DFT results

## ordered ZnS0.5Se0.5 in P3m1, biaxially strained by +3% in the (0001) plane
vdW-DF-C09 results
computed widest gap near the Fermi level: 1.673 eV
computed gap between filled and empty levels: 1.673 eV

## TiCs2F6 in P-3m1, oxygen at the fluorine position, dopant: O, 5.56%
BLYP results
computed widest gap near the Fermi level: 2.537 eV
computed gap between filled and empty levels: 0.888 eV

## ordered Hf0.25Zr0.75O2 in Pmm2, nitrogen at the oxygen position (site 6 of 6), site fraction 1/16
HSE06@PBE results
computed widest gap near the Fermi level: 3.083 eV
computed gap between filled and empty levels: 1.530 eV
net spin moment of the cell: 1 μB
largest spin moment on one atom: 0.228 μB

## Na2KAsO4 in I-42m, silicon at the arsenic position, site fraction 1/4
PBE+D3(BJ) results
computed widest gap near the Fermi level: 3.502 eV
computed gap between filled and empty levels: 0.000 eV

## demicheleite-(Cl) (BiSCl), neutral vacant sulfur site, 24-atom supercell
PBE0 results
computed widest gap near the Fermi level: 2.873 eV
computed gap between filled and empty levels: 2.873 eV
measured: undoped BiSCl (Pnma): band gap = 1.9 eV (powder)

## AlScYLaO6 in R3, barium at the lanthanum position, site fraction 1/4
r²SCAN results
computed widest gap near the Fermi level: 5.000 eV
computed gap between filled and empty levels: 0.000 eV

## spinel Mg2SiO4, antimony at the silicon position, site fraction 1/4
HSEsol results
computed widest gap near the Fermi level: 2.869 eV
computed gap between filled and empty levels: 0.000 eV
measured: undoped Mg2SiO4 (forsterite, olivine, Pnma): band gap = 8.8 eV (approximate)

## BaSr2Ti3O9 in P-3m1, Sc substituting for Ti (site 2 of 2), 1 in 6
PBE results
computed widest gap near the Fermi level: 2.155 eV
computed gap between filled and empty levels: 0.000 eV

## ScGaAl2N4 in Cm
SCAN results
computed widest gap near the Fermi level: 3.508 eV
computed gap between filled and empty levels: 3.508 eV

## rhombohedral FeBiO3 in R3c
HSEsol results
computed widest gap near the Fermi level: 3.439 eV
computed gap between filled and empty levels: 3.439 eV
largest spin moment on one atom: 3.916 μB
measured: ordered moment = 3.9 μB (for Fe, give or take 0.2, including the spin that spreads onto neighbouring oxygen, at 5 K, by inelastic neutron scattering, on a single crystal)

## YLuSe2F2 in R-3m, Ca substituting for Lu, 1 in 4
PBE results
computed widest gap near the Fermi level: 1.928 eV
computed gap between filled and empty levels: 0.000 eV

## Pb15SbS16 in R3m
r²SCAN results
computed widest gap near the Fermi level: 0.434 eV
computed gap between filled and empty levels: 0.000 eV

## monoclinic WO3 in P2_1/c
PBE0 results
computed widest gap near the Fermi level: 3.713 eV
computed gap between filled and empty levels: 3.713 eV
measured: band gap = 2.8 eV (monoclinic)

## ordered Ge0.75Si0.25O2 in Cmmm, neutral interstitial oxygen, 24-atom supercell
HSEsol results
computed widest gap near the Fermi level: 3.688 eV
computed gap between filled and empty levels: 3.688 eV

## Mg3CaH8 in Immm
PBEsol results
computed widest gap near the Fermi level: 2.490 eV
computed gap between filled and empty levels: 2.490 eV

## BN in P-6m2
LDA results
computed widest gap near the Fermi level: 4.195 eV
computed gap between filled and empty levels: 4.195 eV
measured: optical gap = 6.04 eV (deep-UV cryogenic micro-photoluminescence of the exciton)

## Al2GaInO6 in R3
PBEsol results
computed widest gap near the Fermi level: 3.192 eV
computed gap between filled and empty levels: 3.192 eV

## spinel Ga2ZnO4
HSE06 results
computed widest gap near the Fermi level: 4.350 eV
computed gap between filled and empty levels: 4.350 eV

## 2H-PbI2 in P-3m1, gallium at the lead position, 1-in-9 doping, with -0.75% equibiaxial strain parallel to (0001)
HSE06@PBE results
computed widest gap near the Fermi level: 1.452 eV
computed gap between filled and empty levels: 0.562 eV
net spin moment of the cell: 1 μB
largest spin moment on one atom: 0.235 μB
measured: undoped PbI2 (P-3m1): band gap = 2.3 eV

## ordered AlP0.4As0.6 in R3m, selenium at the arsenic position (site 1 of 3), site fraction 1/9
PBEsol results
computed widest gap near the Fermi level: 1.162 eV
computed gap between filled and empty levels: 0.000 eV

## Mo2SSe3 in P3m1, W substituting for Mo (next to 6 Se), 1 in 8
HSE06 results
computed widest gap near the Fermi level: 1.191 eV
computed gap between filled and empty levels: 1.191 eV

## ordered InSe0.5S0.5 in R3m
LDA results
computed widest gap near the Fermi level: 0.340 eV
computed gap between filled and empty levels: 0.340 eV

## WSeS in P-6m2, neutral vacant sulfur site (site 2 of 2), 36-atom supercell
r2SCAN+D3(BJ) results
computed widest gap near the Fermi level: 0.473 eV
computed gap between filled and empty levels: 0.473 eV
measured: WSeS (P3m1): optical gap = 1.9 eV (film, 1 layer, 0 K, photoluminescence)

## Zr2N2S in P6_3/mmc, neutral vacant sulfur site, 40-atom supercell
PBEsol results
computed widest gap near the Fermi level: 0.544 eV
computed gap between filled and empty levels: 0.027 eV
measured: Zr2N2S (P63/mmc): optical gap = 2.9 eV (film, nanostructure, 99 nm, ellipsometry)

## t-ZrO2
PBEsol results
computed widest gap near the Fermi level: 4.024 eV
computed gap between filled and empty levels: 4.024 eV
measured: band gap = 5.8 eV (tetragonal)

## PbSnTe2 in R-3m
rSCAN results
computed widest gap near the Fermi level: 0.458 eV
computed gap between filled and empty levels: 0.458 eV

## ordered AlSe0.5S0.5 in R3m
HSE06@PBE results
computed widest gap near the Fermi level: 1.986 eV
computed gap between filled and empty levels: 1.986 eV

## ordered W0.75Mo0.25S2 in Pmm2, nitrogen at the sulfur position (site 1 of 4), site fraction 1/16
PBE+D3(BJ) results
computed widest gap near the Fermi level: 0.222 eV
computed gap between filled and empty levels: 0.000 eV
measured: W0.75Mo0.25S2 (alloy, P63/mmc): band gap = 2.27 eV (1 layer, 300 K, scanning tunnelling spectroscopy)

## ordered Ge0.25Si0.75O2 in Cmmm, gallium at the silicon position (site 2 of 2), site fraction 1/6
LDA results
computed widest gap near the Fermi level: 3.380 eV
computed gap between filled and empty levels: 0.000 eV

## Li3N in P6/mmm, neutral Li vacancy (2-fold site), under +1% of biaxial strain in the (0001) plane, 32-atom cell
HSE06 results
computed widest gap near the Fermi level: 0.638 eV
computed gap between filled and empty levels: 0.548 eV
net spin moment of the cell: 1 μB
largest spin moment on one atom: 0.385 μB
measured: undoped Li3N (P6/mmm): band gap = 2.2 eV (300 K)

## ilmenite-type NbLiO3
PBE0@PBE results
computed widest gap near the Fermi level: 6.630 eV
computed gap between filled and empty levels: 6.630 eV
measured: NbLiO3 (R3c): band gap = 4.0 eV (approximate value)

## ordered W0.25Mo0.75Se2 in Pmm2, neutral vacant selenium site (site 2 of 4), 24-atom supercell
HSE06@PBE results
computed widest gap near the Fermi level: 0.775 eV
computed gap between filled and empty levels: 0.775 eV